Calculations on Zn2(BF4)As (space group Cc) with r2SCAN+rVV10 yield a mass per unit volume of 3.74 g cm⁻³, an energy relative to the most stable decomposition products of 14 meV per atom and a cohesive energy of 4.11 eV atom⁻¹.
Calculations on AlScSe₃ (space group R3m, #160) (temperature: 300) with Boltzmann equation in PET-MAD, on a structure that the potential relaxed and DFT didn't yield an average κ_L at 300 K (MLIP, BTE) of 11.50 W/mK, a κ_L along the highest-κ_L direction (BTE, MLIP, 300 K) of 16.16 W/mK, a κ_L along the lowest-κ direction at 300 K (MLIP, BTE) of 2.16 W/mK, a ratio of maximum to minimum directional lattice thermal conductivity at 300 K from the Boltzmann transport equation with a machine learning interatomic potential of 7.50, a Tr(κ_L)/3 of the isotope-pure crystal at 300 K from the phonon Boltzmann equation with an ML interatomic potential of 12.06 W/mK and a MLIP-predicted mean relative line width of the phonon modes at 300 K from the Peierls-Boltzmann equation of 0.90 %.
With r²SCAN, we obtain for ZrHfSi (space group Fmmm, #69) a mass per unit volume of 8.70 g cm⁻³, an energy relative to the most stable decomposition products of 3 meV per atom, a cohesive energy of 6.38 eV atom⁻¹ and a density of states at the Fermi energy of 0.43 per eV per atom.
With PBEsol, we obtain for Pt₃TlO₆ (space group Cmmm, #65) a mass per unit volume of 12.07 g cm⁻³, an energy relative to the most stable decomposition products of 47 meV per atom and a density of states at the Fermi energy of 0.27 per eV per atom.
Calculations on VMg₃S₄ (space group Pm3̄m, #221) with r²SCAN yield a highest magnetic moment on any atom of 2.48 Bohr magnetons, a μ_0M of 0.00 T and an E(lowest non-FM order) − E(FM) of -86 meV per magnetic atom.
With r²SCAN, we obtain for InS (space group P63/mmc) a mass per unit volume of 4.43 g cm⁻³, an energy relative to the most stable decomposition products of -41 meV per atom and a cohesive energy of 3.38 eV atom⁻¹. Experimentally, InS (Pnnm) has a density of 5.18 g/cm³.
Calculations on ordered KIn₀.₅Ga₀.₅Sn₂ (space group P2₁, #4) with phonons at Γ and the response to a field (r2SCAN+rVV10) yield a static relative permittivity supplied to AMSET of 21.8 and an effective energy of the polar optical phonons of 9 meV.
With r2SCANh, we obtain for ScInO3 (space group R3c) a computed electronic band gap of 4.38 eV.
Calculations on W₃O₁₃P₂ (space group Amm2, #38) with r2SCAN+rVV10 yield a net magnetization of 0.00 μB/atom.
With Meep, on r2SCAN, we obtain for Ir₃LuB (space group Pm3̄m, #221) (gap: HSE06, wavelength: 365, period: 100, width: 30, height: 150) an extinction ratio of the wire-grid polariser at a wavelength of 365 nm of 34.2 dB and a wire grid polarizer transmission (365 nm) of 65 %.
With Boltzmann equation in r2SCAN, we obtain for Ag2MgSnTe4 (space group I-4) (temperature: 300) a mean κ_lat at T = 300 K obtained by solving the phonon Boltzmann equation with r2SCAN force constants of 1.25 W/mK, a minimum principal component of κ_ph(300 K) from the BTE at the r²SCAN level of 1.23 W/mK, a κ_L,max/κ_L,min at 300 K (r2SCAN, BTE) of 1.02, a r2SCAN average phonon linewidth-to-frequency ratio at 300 K of 4.3 % and an off-diagonal share of the lattice thermal conductivity at 300 K from r2SCAN Boltzmann transport of 5.75 %.
With HSE06, we obtain for Ti₂HfO₆ (space group Pbcn, #60) a heat of formation of -3.33 eV atom⁻¹.
With r²SCAN, we obtain for ScErSeS₂ (space group Pnma, #62) (remark: 4f moments left out) a net magnetization of 0.00 μB/atom.
Calculations on zirconium silicon selenide (space group P4/nmm, #129) with r2SCAN+rVV10 yield a computed electronic band gap of 0.00 eV.
With HSE06, we obtain for Mg7Ge2Bi2 (space group R-3m) a computed electronic band gap of 0.62 eV.
Calculations on Mn₂NaTe₃ (space group C2/m, #12) with r²SCAN yield a G of 10 GPa and a Young's modulus (Y) of 25 GPa.
With r2SCAN+U, we obtain for ilmenite nickel titanium oxide a net magnetization of 0.00 μB/atom. Measurements on NiTiO3 (R-3) find a saturation moment per atom of 0.446 μB (in a saturating field, 1.5 K, pulsed-field magnetisation).
Calculations on CdI2-type SiS2 (space group P-3m1) (carriers: electrons) with a model fitted to full electron-phonon transport (PBEsol, on bands fitted to HSE06's) (remark: not converged) yield a peak directionally averaged thermoelectric power factor for electrons, predicted by a model fit to full matrix elements of 34 μW/(cm K²).
Calculations on ordered Hg₀.₂₅Cd₀.₇₅ (space group Pm3̄m, #221) with r²SCAN yield a cell volume per atom of 22.0 A^3/atom.
Calculations on Tl₂Si₂O₅ (space group P6₃/mmc, #194) with HSE06 yield a cell volume per atom of 21.0 A^3/atom.
Calculations on PaYO₄ (space group P4/mmm, #123) with HSE06 yield a computed electronic band gap of 4.13 eV.
Calculations on TaNbN2 (space group P63/mmc) with r²SCAN yield a mass per unit volume of 11.64 g cm⁻³, an energy relative to the most stable decomposition products of 19 meV per atom, a cohesive energy of 7.33 eV atom⁻¹ and a density of states at the Fermi energy of 0.11 per eV per atom.
With HSE06, we obtain for chalcopyrite cadmium tin arsenide a heat of formation of -0.19 eV atom⁻¹. As measured, CdSnAs2 (I-42d) has a formation enthalpy of -60.7 kJ/mol.
Calculations on manganese tetraboride (space group P2₁/c, #14) (gap: HSE06, wavelength: 365, period: 100, width: 30, height: 150) with r2SCAN, with independent particles yield a refractive index n of the film at 365 nm of 3.40 and an imaginary part of the film's refractive index at 365 nm of 2.43.